formula  space group  case  functional  remark  result  experiment
YRu6As4  P-6m2  neutral Ru vacancy (12-fold site), 33-atom cell, from the pure elements  r2SCAN  -  defect formation energy 0.60 eV  -
HgPb₅Te₆(010) slab  C2/m, No. 12  film 20.3 angstroms in thickness  r2SCAN  -  electron affinity 4.43 eV  -
orthorhombic cadmium metastannate(100) slab  -  film 11.2 angstroms in thickness  HSEsol  -  calculated smallest direct gap 2.433 eV  bulk CdSnO3 (Pnma): band gap = 3.0 eV (powder)
Mn₂Ti₇(110) slab  C2/m, No. 12  film 11.5 angstroms in thickness  r2SCAN+rVV10  -  surface energy 2.55 J/m2  -
Bi₅Au₃Sb  P31m, No. 157  -  vdW-DF-cx  -  density of states within about 0.2 eV of the Fermi level 0.460 states/eV per atom  -
BaIrGa2  R-3m  (11-20) surface, 6.4 Å film  vdW-DF3-opt1  -  density of states within about 0.2 eV of the Fermi level 0.822 states/eV per atom  -
Al₂Fe₃B₂(110) slab  Cmmm, No. 65  film 14.2 angstroms in thickness  HISS  doubtful  work function 4.35 eV  -
Al₄TaTi(010) slab  Cmcm, No. 63  film 12.2 angstroms in thickness  r2SCAN+SOC  doubtful  density of states within about 0.2 eV of the Fermi level 0.387 states/eV per atom  -
NbHf₂TiC₄(11-20) slab  R3m, No. 160  film 8.0 angstroms in thickness  AM05  doubtful: it includes the strain energy of another functional's geometry  surface energy 3.69 J/m2  -
As₂O₃ (arsenic trioxide)  C2, No. 5  2D form, thickness 1 layer  LDA  -  electron affinity 2.19 eV  -
Nb3Si2  P4/mbm  Pt substituting for Si, 1 in 12  HSEsol  -  density of states within about 0.4 eV of the Fermi level 0.365 states/eV per atom  -
Pd₅O₈  F-43m, No. 216  -  r2SCAN  -  energy of formation -0.37 eV/atom  -
BaS₃ (barium trisulfide)  Aea2, No. 41  (100) face, film 10.3 angstroms in thickness  r2SCAN+D4  -  surface energy 0.37 J/m2  -
InSc₂S  R-3m, No. 166  Cl substituting for S, 1/7 substitution  PBEsol  -  density of states within about 0.4 eV of the Fermi level 0.487 states/eV per atom  -
CaF2  Fm-3m  -  LDA  -  calculated widest gap near the Fermi level 6.971 eV; calculated gap between filled and empty levels 6.971 eV  band gap = 11.8 eV (indirect)
WGe₂ (tungsten digermanide)  I4/mmm, No. 139  Mn substituting for Ge, 1/18 substitution  PBEsol  -  lattice constant a 3.298 Å; lattice constant c 8.210 Å; mean distance from the doped site to its 10 nearest neighbours 2.688 Å; change in volume per atom -0.227 %  -